Calculations on HfTi3O8 (space group P2/m) (-1.5% biaxial strain in the (100) plane) with GW (G0W0 from PBE) yield a calculated band gap of 3.5 eV.
Calculations on In₈IrLa₂ (space group No. 123) with SCAN yield a volume of 25 Å³ per atom. Measurements on In8IrLa2 (P4/mmm) find a volume of 24.79 Å³/atom (293 K, diffraction).
Calculations on bcc molybdenum (uniaxial strain ε = +1.2% along [111]) with DFT-PBE yield a density of states within about 0.2 eV of the Fermi level of 0.629 states/eV per atom, a mean Fermi velocity of 7.851 10⁵ m/s, an energy relative to the unstrained cell of 2.009 meV/atom and a uniaxial stress, positive in tension of 3.130 GPa.
Calculations on Ga₃PAs₂ (space group No. 156) (with the lattice vectors of Al₃PAs₂) with MACE-MPA-0 (machine-learned potential) yield a bulk modulus of 76 GPa.
With DFT-PBEsol, we obtain for WZ aluminum arsenide (remark: doubtful) a mean distance to the nearest neighbour of 2.459 Å.
With MS2, we obtain for Al₃Ga₃P₄As₂ (space group No. 25) a calculated band gap of 1.6 eV.
Calculations on ZnHgTe₂ (space group No. 115) (uniaxial strain ε = -0.75% along [110]) with DFT-PBEsol (remark: without LO-TO splitting) yield a highest zone-center phonon frequency of 175 cm⁻¹.
With r2SCAN+D3(BJ), we obtain for a sheet of ZrSnTe4 a work function of 5.4 eV.